First-principles data

With PBE0, we obtain for Li3As [Fm-3m] a theoretical band gap of 2.5 eV. With rev-vdW-DF2, we obtain for HfWN2 [No. 8] a theoretical band gap of 0.0 eV. With HSE06@PBE, we obtain for Ge3Si3N8 [Pm] a theoretical band gap of 4.7 eV. Calculations on PtPdSi2 [Pmn21] (-1.5% uniaxial strain along [100]) with DFT-LDA yield a theoretical band gap of 0.0 eV. With DFT-LDA, we obtain for Nb3WSi8 [No. 71] (on the lattice of Mo3WSi8) a theoretical band gap of 0.0 eV. Experimentally, GeS0.25Se0.75 (alloy, Pnma) has a band gap of 1.27 eV (nanostructure, diffuse reflectance). With rev-vdW-DF2, we obtain for ordered GeS0.25Se0.75 [No. 6] a theoretical band gap of 0.8 eV. Calculations on ordered WS0.25Se1.75 [No. 6] (+3.6% shear strain between [010] and [001]) with HSE06@PBE yield a theoretical band gap of 1.3 eV. With GW (G0W0@PBE), we obtain for ordered W0.5Mo0.5SeTe [No. 156] (-2.4% uniaxial strain along [1-100], other dimensions held) (remark: doubtful) a theoretical band gap of 0.8 eV. In the lab, unstrained ZnS (2H, P63mc) shows a band gap of 3.91 eV (2 K, gap at Gamma). Calculations on 2H-zinc sulfide (+1.5% biaxial strain in the (10-10) plane, other dimensions held) with PBEsol+D3 yield a theoretical band gap of 2.1 eV. When unstrained Ta5Si3 (hexagonal, P63/mcm) is measured, the band gap is 0 eV (metallic, no gap). With PW91, we obtain for γ-pentatantalum trisilicide (+2% biaxial strain in the (0001) plane) a theoretical band gap of 0.0 eV. Calculations on LaYTi2O6 [No. 123] with TPSS yield a theoretical band gap of 0.0 eV. Calculations on ZrSiC2 [P3m1] with r2SCAN0 yield a theoretical band gap of 2.8 eV. With DFT (PBE), we obtain for LiAgB2Si2 [No. 164] (on the lattice of LiCuB2Si2) a theoretical band gap of 0.0 eV. Experiment gives Sn3N4 (Fd-3m) a band gap of 1.6 eV (γ, spinel, direct, approximate). Calculations on spinel tin nitride [No. 227] with HSE06@PBE yield a theoretical band gap of 1.6 eV. With GFN1-xTB (tight binding), we obtain for ordered Hf0.25Ti0.75O2 [No. 8] (-1% biaxial strain in the (100) plane) a theoretical band gap of 1.8 eV. With DFT (PBEsol), we obtain for AgAl [No. 166] (-2% uniaxial strain along [1-100]) a theoretical band gap of 0.0 eV.